intermetallic MgCu8 (I4/mmm) by HSE06 hybrid DFT => density of states within about 0.2 eV of the Fermi energy 0.241 states/eV per atom
scheelite-type F4SrZn, ε_biax = +1.5% in the (100) plane by DFT (PBEsol) => atomic volume 14.5 Å³ per atom; vs experiment: unstrained F4SrZn (I41/a): volume = 14.42 Å³/atom (diffraction)
sodium trichlorostannate (NaSnCl3) (Cm) by TASK => computed min. direct gap 4.626 eV
NbMoN2 (niobium molybdenum nitride) (Pmma) by MACE-MPA-0 (machine-learned potential) => lowest optical phonon frequency at Γ (imaginary shown as negative) 66.72 cm-1
intermetallic MoCo3 (I4/mmm) by PBEsol+SOC => density of states within about 0.2 eV of the Fermi energy 1.019 states/eV per atom, largest local spin magnetic moment μ_spin 0.912 Bohr magnetons, largest absolute orbital contribution to an atom's magnetic moment 0.047 Bohr magnetons
MoMn3S4 (molybdenum manganese sulfide) (P-43m) by DFT (PBEsol) (remark: doubtful) => atomic volume 18.8 Å³ per atom
PbGe2Si5 (Pmm2) by HSE06 hybrid DFT (remark: doubtful: it includes the strain energy of another functional's geometry) => enthalpy of formation 0.17 eV atom⁻¹
Sc2O (scandium oxide) (P-3m1) by BLYP => density of states within about 0.2 eV of the Fermi energy 1.091 states/eV per atom, average Fermi velocity 2.286 10⁵ m/s
hexagonal MnNiSi, at p = 3 GPa by DFT-LDA => density of states within about 0.2 eV of the Fermi energy 0.821 states/eV per atom, electron spin polarization in an energy window around EF -30.85 %, largest local spin magnetic moment μ_spin 1.698 Bohr magnetons, magnetocrystalline anisotropy per atom (positive favours an easy axis over an easy plane) 0.031 meV per atom, MCA energy density (+ easy axis, − easy plane) 0.472 MJ/m³, orbital magnetic moment of the most magnetic element 0.023 Bohr magnetons
intermetallic Pd2PtSn4 (C2/m), lattice fixed to that of Pd2NiSn4 by DFT (PBEsol) => density of states within about 0.2 eV of the Fermi energy 0.348 states/eV per atom
intermetallic ZrPt6Cu (P4/mmm), at p = 16 GPa by optPBE-vdW => reflectivity at 589 nm 58.92 %, refractive index at 589 nm 4.500, extinction coefficient at 589 nm 3.684, refractive index at 193 nm 1.312, extinction coefficient at 193 nm 1.898
NbIr8 (I4/mmm) by PBEsol+DMFT => largest lasting magnetic moment of any d shell in the paramagnetic regime 0.051 Bohr magnetons, largest unscreened (instantaneous) d-shell local moment 1.688 Bohr magnetons, ratio of the quasiparticle effective mass to the band mass 1.003
Sr3Cd2SnGe (strontium cadmium tin germanide) (C2/c) by r2SCAN meta-GGA => atomic volume 32.1 Å³ per atom
intermetallic TaMnAu6 (C2/m) by HSE06 hybrid DFT => enthalpy of formation -0.11 eV atom⁻¹
IrCu3 (C2/m), -1% biaxial strain in the (001) plane by r2SCAN meta-GGA => a 8.569 Å, b lattice parameter 2.592 Å, c-axis lattice parameter 4.507 Å, volumetric mass density 12.92 g/cm3, average nearest-neighbor distance 2.573 Å, minimum first-shell distance around Cu 2.566 Å
BrCa4ClH6 (C2/m), uniaxial strain ∥ [010]: -3% by MS0 => electron effective mass 0.66 m0
NiAs-type ScTe (P63/mmc), -2.4% uniaxial strain along [11-20], other dimensions held by MS2 (remark: doubtful) => average Fermi velocity 3.396 10⁵ m/s
CrHf2NbN4 (chromium hafnium niobium nitride) (I-4m2) by TM => magnetization M 0.38 μB/atom
Cu2SnSb (copper tin antimonide) (P-6m2), lattice fixed to that of Ni2SnSb by vdW-DF2 (remark: doubtful) => average Fermi velocity 8.504 10⁵ m/s
C4H9NO4Se (Pc), biaxially strained by +1.6% in the (001) plane, cell otherwise fixed by rVV10 => computed min. direct gap 3.676 eV
In3Al2As4Sb (R3m) by DFT (PBEsol) (remark: doubtful: the gap is so narrow that the bands may be crossed or inverted) => computed energy gap 0.04 eV
Co5Al (P-62m) by DFT (PBEsol) => bulk modulus B0 213 GPa
SnHg3S4 (tin mercury sulfide) (P-43m) by HSE06 hybrid DFT (remark: doubtful) => electron effective mass 0.63 m0
SrSi2-type barium silicide by r2SCAN meta-GGA => a 6.736 Å, volumetric mass density 4.205 g/cm3, average nearest-neighbor distance 2.765 Å, minimum first-shell distance around Si 2.450 Å, longest Si–X distance (X = first-shell neighbor) 2.450 Å; vs experiment: a = 6.715 Å (cubic SrSi2 type, metastable phase); BaSi2 (orthorhombic BaSi2 type, Pnma): density = 3.54 g/cm³
intermetallic Ca2CoNi3 (C2/m), uniaxial strain ∥ [010]: +1.2% by DFT (PBEsol) => atomic volume 14.7 Å³ per atom
Pt2CoAl2 (I4/mmm), on the lattice of Ru2CoAl2 by TASK => density of states within about 0.2 eV of the Fermi energy 0.592 states/eV per atom, electron spin polarization in an energy window around EF -56.08 %, largest local spin magnetic moment μ_spin 2.023 Bohr magnetons
intermetallic TaNbW2 (Pmmm), ε_biax = +1.5% in the (001) plane by r2SCAN meta-GGA => a 3.277 Å, b lattice parameter 4.617 Å, c-axis lattice parameter 4.496 Å, volumetric mass density 15.66 g/cm3, average nearest-neighbor distance 2.782 Å, minimum first-shell distance around W 2.782 Å
Co4Ge4NiRu (P4/mmm) by PET-OMat-S (machine-learned potential) => enthalpy of formation -0.04 eV atom⁻¹
Ag2CuFeO8P2 (P-4), uniaxial strain ∥ [001]: +3% by LDA+U => magnetization M 0.36 μB/atom
intermetallic Co5GaAl4 (P4/mmm) by DFT (PBEsol) => atomic volume 11.3 Å³ per atom
intermetallic Ta4TiVFe2 (P4/mmm) by DFT (PBEsol) => atomic volume 14.8 Å³ per atom
intermetallic Mn2Co2Al7 (C2/m), ε_biax = -2% in the (001) plane by MACE-MPA-0 (machine-learned potential) => energy relative to the unstrained structure 7.612 meV per atom, average in-plane stress (tensile positive) -4.749 GPa